First-principles data

CuCoAl2 (P4/mmm, No. 123) by PBE -> density of states within about 0.2 eV of the Fermi level 0.515 states/eV per atom, mean Fermi velocity 4.641 10⁵ m/s
Co2GaAl (P4/mmm, No. 123) by RPBE -> density of states within about 0.2 eV of the Fermi level 0.549 states/eV per atom, mean Fermi velocity 2.473 10⁵ m/s
YIn3Si2 (P6/mmm) by LDA -> density of states within about 0.2 eV of the Fermi level 0.589 states/eV per atom
alpha-zirconium (P63/mmc, No. 194), -1% uniaxial strain along [11-20] by r2SCAN -> volume 23.4 Å³ per atom; vs lab value: unstrained Zr (P63/mmc): volume 23.28 Å³/atom (diffraction)
Sr3Nb2TiO9 (P-3m1), +1.5% uniaxial strain along [0001] by PBEsol -> volume 12.7 Å³ per atom
GaAl2As3 (I-4m2), +2% uniaxial strain along [001] by PBEsol (remark: without LO-TO splitting) -> highest zone-center phonon 384 cm⁻¹
LiInSn2O6 (Pmm2, No. 25) by PBE (remark: doubtful) -> hole mass (harmonic mean over directions) 3.449 m_e
K3Mo2OBr10 (I4/mmm) by PBEsol -> volume 30.2 Å³ per atom
LaCrGe3 (P63/mmc), spins ferromagnetic by r2SCAN -> magnetic moment 0.37 μB per atom; vs lab value: LaCrGe3 (hexagonal, P63/mmc): saturation moment per atom 0.24 μB (magnetization)
BaPbZr2O6 (Pmm2, No. 25) by PBEsol -> lattice constant a 4.171 Å, lattice constant b 8.333 Å, lattice constant c 4.203 Å, density 7.081 g/cm³, mean distance to the nearest neighbour 2.183 Å
IrO2 (Pa-3), +2% biaxial strain in the (111) plane by PBEsol -> lowest optical phonon at the zone centre (negative if imaginary) 181.9 cm⁻¹
GdCuPb (P63/mmc) by PBE -> formation energy -0.36 eV per atom
filled skutterudite LaFe4P12 by RPBE (remark: doubtful) -> density of states within about 0.4 eV of the Fermi level 0.293 states/eV per atom
Ru3Ir2Co (P-3m1), -0.75% uniaxial strain along [0001] by PBEsol -> density of states within about 0.2 eV of the Fermi level 1.058 states/eV per atom, spin polarisation near the Fermi level -6.39 %, largest spin moment on one atom 1.226 μB, energy relative to the unstrained cell 1.445 meV/atom, uniaxial stress, positive in tension -4.555 GPa
HfTa2O6 (P-3m1) by r2SCAN (remark: doubtful: it includes the strain energy of another functional's geometry) -> formation energy -2.99 eV per atom
Au3In5Sn3Sb (Amm2, No. 38), -0.75% biaxial strain in the (001) plane by PBEsol -> density of states within about 0.4 eV of the Fermi level 0.426 states/eV per atom, energy relative to the unstrained cell 0.704 meV/atom, mean in-plane stress, positive in tension -0.475 GPa